DFT results

alpha-cristobalite GeO2 [P41212]
functional: HSE06@PBE
calculated band gap E_g: 5.30 eV
lab value: GeO2 (rutile, P42/mnm): band gap 4.68 eV (10 K, optical absorption)

2H-GaAs, under uniaxial strain of -2.25% in the [11-20] direction, other dimensions fixed
functional: revPBE
remark: doubtful: the gap is so narrow that the bands may be crossed or inverted
calculated band gap E_g: 0.07 eV
lab value: unstrained GaAs (phase not stated): band gap 1.42 eV (298 K, direct, high purity)